ScGa3O6 (space group Cm) (+2.4% biaxial strain in the (001) plane) was studied in PBEsol, where its strain energy equals 6.972 meV/atom and its average in-plane stress (tensile positive) equals 4.321 GPa. CoPt3Ni4Si8 (space group No. 8) (ε_[001] = -0.5%, uniaxial) was studied in SevenNet-0 (machine-learned potential), where its V/N equals 13.4 Å³/atom. Within PBE+D3(BJ), VTaSe4 (space group No. 187) is found to have a net magnetic moment μ of 0.17 μB per atom. SiGe (space group No. 194) (at 2 GPa) was studied in GFN1-xTB (tight binding), where its near-Fermi-level density of states (DOS, window half-width ≈ 0.2 eV) equals 0.482 states/eV per atom, its average v_F equals 6.394 10⁵ m/s and its ΔH relative to the wurtzite (B4) phase equals 299.1 meV/atom. Ga2Al3P3As2 (space group No. 160) was studied in PET-OMat-S (machine-learned potential) (remark: without LO-TO splitting), where its ω_max(Γ) equals 440 cm-1. AlB4N3As2 (space group No. 8) was studied in r2SCAN (remark: doubtful: it includes the strain energy of another functional's geometry), where its heat of formation equals -0.39 eV atom⁻¹. As measured, InSe (R3m) has a formation enthalpy of -118 kJ/mol (rhombohedral, 298 K). gamma-indium(II) selenide (space group No. 160) was studied in RPBE+D3, where its heat of formation equals -0.57 eV atom⁻¹. As measured, V2O3 (Ia-3) has an ordered moment of 0.4 μB (cubic bixbyite, for V, 4 K, neutron powder diffraction). divanadium trioxide (space group No. 206) was studied in HSEsol, where its max. atomic spin moment m_s equals 1.600 μB. Within r2SCAN, LiNiGaCl6 (space group No. 163) (lattice parameters set to LiPdGaCl6 values) is found to have a max. atomic spin moment m_s of 1.627 μB. Within MACE-MPA-0 (machine-learned potential), OsMnCoSi (space group No. 216) is found to have a longitudinal sound velocity v_l (polycrystalline) of 5.572 km/s, a speed of sound (shear waves, polycrystal) of 2.956 km/s and a Debye temperature Θ_D from the average sound velocity of 426.8 K. Ga6NAs5 (space group P3m1) was studied in PBEsol, where its calculated bandgap energy equals 0.00 eV. TaNbO5 (space group I4mm) (at 2 GPa) was studied in PBEsol, where its calculated bandgap energy equals 1.32 eV. SnGeS2Te2 (space group Pm) (at 4.5 GPa) was studied in PBE+D3(BJ), where its longest S–neighbour distance in the first coordination sphere equals 2.571 Å and its (V − V_0)/V_0 equals -11.38 %. Within PBEsol, Ge5SeTe4 (space group No. 160) is found to have a V/N of 29.1 Å³/atom. GaAl6SbAs6 (space group No. 44) was studied in PBE+D3 (remark: doubtful: it includes the strain energy of another functional's geometry), where its heat of formation equals -0.40 eV atom⁻¹. Within r2SCAN, ZrMoIr2Si2 (space group No. 26) (at 8 GPa) is found to have a near-Fermi-level density of states (DOS, window half-width ≈ 0.4 eV) of 0.413 states/eV per atom.